Calculated properties

CdMgBa4 (P4/mmm) / HSE06 / bulk modulus B: 13 GPa
WAl2Cu (P4/mmm) / PBEsol / bulk modulus B: 165 GPa
Y2ScAlO6 (R-3) / PET-OMat-S (machine-learned potential) / bulk modulus B: 142 GPa
Sn4CO (P2/m) / PBEsol / bulk modulus B: 55 GPa
Bi2N (R-3m) / r²SCAN+D3(BJ) / bulk modulus B: 66 GPa
InHf3N4 (Pm-3m) / PBEsol / bulk modulus B: 242 GPa
Fe6Co3Ni (Amm2) / PET-OMat-S (machine-learned potential) / bulk modulus B: 169 GPa
Ti3TaSi2Ge2 (Pm) / SevenNet-0 (machine-learned potential) / bulk modulus B: 122 GPa
Tl2CaO2 (R-3m) / PET-OMAD-S+D3(BJ) (machine-learned potential) / bulk modulus B: 56 GPa
ZnAuY4 (P4/mmm) / PBEsol / bulk modulus B: 56 GPa
Al2STe2 (Imm2) / HSE06 / bulk modulus B: 23 GPa
TaAu5 (C2/m) / PBEsol / bulk modulus B: 181 GPa
AlNiLa (C2/m) / MACE-MPA-0 (machine-learned potential) / bulk modulus B: 57 GPa
CdCaF2Cl2 (P2/m) / SevenNet-0+D3(BJ) (machine-learned potential) / bulk modulus B: 28 GPa
Sn2InPtBa (Imm2) / PBEsol / bulk modulus B: 67 GPa
K4H3F (I4/mmm) / PET-MAD-S 1.6 (machine-learned potential) / bulk modulus B: 18 GPa
TaNi6Sn (P4/mmm) / MACE-MPA-0 (machine-learned potential) / bulk modulus B: 190 GPa
Co2MgB2 (I4/mmm) / PBEsol / bulk modulus B: 198 GPa
Ga2InTe2 (R3m) / PET-OMat-S (machine-learned potential) / bulk modulus B: 31 GPa
In3Ti5 (Cmmm) / PET-OMat-S (machine-learned potential) / bulk modulus B: 93 GPa
CoIrV (P63/mmc) / SG4 / bulk modulus B: 306 GPa
pseudobrookite-type TiSc2O5 / PBEsol / bulk modulus B: 173 GPa
Ta2TiCN2 (P3m1) / PET-OMat-S (machine-learned potential) / bulk modulus B: 280 GPa
Ni4PdCu3 (R-3m) / EAM (force field) / bulk modulus B: 137 GPa
ZnMg4S4Te (I-4) / SevenNet-l3i5 (machine-learned potential) / bulk modulus B: 51 GPa
LaPO4 (I41/a) / PBEsol / bulk modulus B: 148 GPa; vs experimental value: LaPO4 (P21/c): bulk modulus 117 GPa (polycrystal)
Co3FeMnSc (R3m) / PBEsol / bulk modulus B: 152 GPa
VNbO5 (Pmn21) / rVV10 / bulk modulus B: 121 GPa
Cu2BeGeS4 (I-42m) / LDA / bulk modulus B: 99 GPa
YLaO4 (P1) / MACE-MPA-0 (machine-learned potential) / bulk modulus B: 101 GPa
Ag3Mg5 (Cmmm) / PBEsol / bulk modulus B: 61 GPa
Rb3KTe2 (P-4m2) / PBEsol / bulk modulus B: 13 GPa